crystal & symmetry & system & theory & computed bandgap energy [eV] & measured \\
\hline
HfS4Zr & - & two-dimensional crystal, biaxial in-plane strain ε = +3% & r2SCAN & 1.89 & - \\
Janus SSeSn & P3m1, No. 156 & - & r²SCAN+D3(BJ)-ATM & 1.25 & SSeSn (alloy, P-3m1): band gap = 1.59 eV (nanostructure, diffuse reflectance) \\
Pb2BiNbO6 & Amm2 & - & HSE06@PBE & 2.55 & - \\
Ge8SSe4Te3 & Pm, No. 6 & - & HSE06 & 1.08 & - \\
hafnium silicate (HfSiO4) & Fmmm, No. 69 & - & PBE & 4.25 & HfSiO4 (amorphous): band gap = 6.0 eV \\
monoclinic sodium hydroxide & P21/m, No. 11 & +1% (001) biaxial strain & HSE06 & 4.81 & - \\
PbS5Sn4 & I4/mmm, No. 139 & - & optB88-vdW & 0.00 & - \\
Cr2CuK3O8 & P-3m1, No. 164 & keeping the K3NaCr2O8 lattice & PBE & 1.21 & - \\